Calculated properties

We ran PBE on NaB2F7 (C2) and found that its E_form is -2.89 eV atom⁻¹.
When AgBa2ReO6 (Fm-3m, cubic) is calculated with PBE, the calculated band gap is 1.05 eV.
When Lu2CI (P63/mmc) is calculated with r²SCAN, the magnetic moment per atom is 0.00 μB/atom.
When TmCu2Ge2 (I4/mmm, tetragonal) is calculated with r²SCAN, the volume is 16.3 Å3/atom. Experiment gives it a volume of 16.46 Å³/atom (diffraction).
When ThGeTe (I4/mmm) is calculated with r²SCAN, the E_form is -1.13 eV atom⁻¹.
We ran r²SCAN on SrBiCo2O6 (C2, monoclinic) and found that its volumetric mass density is 5.94 g cm⁻³, its decomposition energy ΔEd (compound minus competing phases) is 166 meV per atom and its cohesive energy per atom is 4.60 eV atom⁻¹.
We ran r²SCAN+U+rVV10 on Cs2FeAuCl6 (I4/mmm, tetragonal) and found that its maximum spin polarization of the current over all directions is 0.0 %, its largest altermagnetic band splitting is 0.00 eV and its mean altermagnetic spin-splitting energy ⟨ΔE⟩ is 0.000 eV.
We ran PBE on YHfFe4 (F-43m, cubic) and found that its largest local moment is 1.97 μB, its saturation magnetisation μ_0M_s is 0.82 T, its absolute spin polarisation at the Fermi level is 3 % and its E(lowest non-FM order) − E(FM) is 102 meV per magnetic atom.
We ran r²SCAN on sellaite (MgF2) and found that its magnetic moment per atom is 0.00 μB/atom.
We ran r²SCAN+U on K2CoO3 (Cmme, orthorhombic) and found that its calculated band gap is 1.84 eV.
We ran HSE06 on RbSrTiNbO6 (Pm) and found that its E_form is -2.88 eV atom⁻¹.
When Si8C5N4 (P31m) is calculated with PBE, the volumetric mass density is 3.13 g cm⁻³, the decomposition energy ΔEd (compound minus competing phases) is 57 meV per atom and the cohesive energy per atom is 6.20 eV atom⁻¹.
When cotunnite-type SrH2 (Pnma) is calculated with PBE, the volumetric mass density is 3.32 g cm⁻³, the decomposition energy ΔEd (compound minus competing phases) is -542 meV per atom and the cohesive energy per atom is 2.59 eV atom⁻¹. In the lab, it shows a density of 3.269 g/cm³ (orthorhombic) and a cohesive energy of 2.69 eV per atom.
We ran r²SCAN on LiRhSi (Pnma, orthorhombic) and found that its magnetic moment per atom is 0.00 μB/atom.
We ran r²SCAN on ordered Na1.5Li0.5Bi (P321, trigonal) and found that its volume is 27.3 Å3/atom.
We ran HSE06 on RbBiW2O8 (P-3m1, trigonal) and found that its magnetic moment per atom is 0.00 μB/atom.
When Li2MnF4 (Imma) is calculated with r²SCAN+U, the magnetic moment per atom is 0.00 μB/atom.
When Na6Mn5Te8 (P1) is calculated with a learned potential, which relaxed it where DFT didn't, the average atomic volume at the MLIP-relaxed geometry is 30.91 Å3/atom, the MLFF formation energy at the MLFF-optimized geometry is -0.786 eV atom⁻¹ and the ML-predicted energy above hull at the ML-relaxed geometry is 59 meV per atom.
When CoMnO3(OH) (Pm, monoclinic) is calculated with r²SCAN, the magnetic moment per atom is 0.00 μB/atom.
We ran PBE on Zr2CS MAX phase (P6_3/mmc, hexagonal) and found that its rigidity modulus is 114 GPa and its Young's modulus of elasticity is 278 GPa.
We ran r²SCAN on PdCrF6 (P-1) and found that its magnetic moment per atom is 0.00 μB/atom.
When Ba2SmReO6 (Fm-3m) is calculated with PBE, the volumetric mass density is 7.56 g cm⁻³, the decomposition energy ΔEd (compound minus competing phases) is 9 meV per atom and the DOS at EF is 0.38 per eV per atom.
When K3NiO2(O2) (P-1) is calculated with r²SCAN+U, the magnetic moment per atom is 0.12 μB/atom.
We ran HSE06 on PbTeBr6 (R-3, rhombohedral) and found that its calculated Eg^dir is 2.03 eV.